First-principles data

GeS2 in P3_121, #152 (biaxially strained by +0.75% in the (0001) plane) was studied in DFT (PBEsol) (remark: without LO-TO splitting), where its highest-frequency Γ mode without LO–TO splitting equals 393 cm^-1.

IrRh in P-6m2, #187 was studied in DFT (PBEsol) (remark: without LO-TO splitting), where its highest-frequency Γ mode without LO–TO splitting equals 234 cm^-1.

Within BEEF-vdW, VIr2Rh in P4/mmm, #123 (remark: without LO-TO splitting) is found to have a highest-frequency Γ mode without LO–TO splitting of 216 cm^-1.

Within HSE06+D3, Mg2Al2Te4Se in P-3m1, #164 ([1-100] axis strained by +1%, remaining dimensions unchanged) (remark: doubtful: the run may have ended in a false, metastable or unconverged electronic or spin state; without LO-TO splitting) is found to have a highest-frequency Γ mode without LO–TO splitting of 420 cm^-1.

HfS2 in Pca21 was studied in PBEsol0 (remark: without LO-TO splitting), where its highest-frequency Γ mode without LO–TO splitting equals 393 cm^-1. In experiments on HfS2 (1T, P-3m1), the highest zone-centre phonon is 340.2 cm⁻¹ (300 K, Raman scattering).

Within SOGGA11, AuIn2 in Fm-3m (+1.5% uniaxial strain along [110]) (remark: without LO-TO splitting) is found to have a highest-frequency Γ mode without LO–TO splitting of 125 cm^-1.

Ca6AgAuSn4 in I4/mmm, #139 was studied in HSE06 hybrid DFT (remark: without LO-TO splitting), where its highest-frequency Γ mode without LO–TO splitting equals 207 cm^-1.

Cu2HgSnS4 in I-42m, #121 ([110] axis strained by +2%, remaining dimensions unchanged) was studied in PET-OMat-S (machine-learned potential) (remark: without LO-TO splitting), where its highest-frequency Γ mode without LO–TO splitting equals 311 cm^-1.

Within DFT (PBEsol), Sr2ScLaIr in P4/mmm, #123 (remark: without LO-TO splitting) is found to have a highest-frequency Γ mode without LO–TO splitting of 171 cm^-1.

Within PET-OMat-S (machine-learned potential), chalcopyrite CdGeP2 in I-42d, #122 (-1% axial strain in the [001] direction) (remark: without LO-TO splitting) is found to have a highest-frequency Γ mode without LO–TO splitting of 366 cm^-1.

Rb2SrCdCl6 in Fm-3m was studied in r2SCAN meta-GGA (remark: without LO-TO splitting), where its highest-frequency Γ mode without LO–TO splitting equals 292 cm^-1.

Ir2CuAl in Fm-3m was studied in DFT-LDA (remark: without LO-TO splitting), where its highest-frequency Γ mode without LO–TO splitting equals 333 cm^-1.

Within r2SCAN meta-GGA, ZnSiAs2 in R3m, #160 (biaxially strained by -2% in the (11-20) plane) (remark: without LO-TO splitting) is found to have a highest-frequency Γ mode without LO–TO splitting of 450 cm^-1.

Ca2IrCuN2 in Pmmm, #47 was studied in DFT (PBEsol) (remark: without LO-TO splitting), where its highest-frequency Γ mode without LO–TO splitting equals 949 cm^-1.

CsCuSe in Cmcm, #63 was studied in HSE06 hybrid DFT (remark: without LO-TO splitting), where its highest-frequency Γ mode without LO–TO splitting equals 325 cm^-1.

Within PET-MAD-S 1.6 (machine-learned potential), V4W in R-3m, #166 (remark: without LO-TO splitting) is found to have a highest-frequency Γ mode without LO–TO splitting of 248 cm^-1.

Within optB88-vdW, ordered Ba0.25Sr0.75O in Pm-3m, #221 (biaxially strained by -2% in the (001) plane) (remark: without LO-TO splitting) is found to have a highest-frequency Γ mode without LO–TO splitting of 339 cm^-1.

TiAu4 in I4/m, #87 was studied in DFT (PBEsol) (remark: without LO-TO splitting), where its highest-frequency Γ mode without LO–TO splitting equals 208 cm^-1.

Ga3AlPAs3 in P3m1 (+1% biaxial strain in the (0001) plane) was studied in DFT (PBEsol) (remark: without LO-TO splitting), where its highest-frequency Γ mode without LO–TO splitting equals 371 cm^-1.

Within DFT-LDA, Re3Ag in Cmmm (remark: without LO-TO splitting) is found to have a highest-frequency Γ mode without LO–TO splitting of 189 cm^-1.

CaAg2SiSTe3 in Cm, #8 was studied in MACE-MPA-0 (machine-learned potential) (remark: without LO-TO splitting), where its highest-frequency Γ mode without LO–TO splitting equals 427 cm^-1.

Within LC-ωPBE, ordered Al0.4Sc0.6N in C2/m, #12 (remark: without LO-TO splitting) is found to have a highest-frequency Γ mode without LO–TO splitting of 788 cm^-1.

Within r2SCAN meta-GGA, HfTiNbN3 in I4mm (at 1.5 GPa) (remark: without LO-TO splitting) is found to have a highest-frequency Γ mode without LO–TO splitting of 658 cm^-1.

Within PET-MAD-S 1.6 (machine-learned potential), Ag3PS4 in P-43m, #215 (+1.5% (111) biaxial strain, out-of-plane dimension fixed) (remark: without LO-TO splitting) is found to have a highest-frequency Γ mode without LO–TO splitting of 461 cm^-1.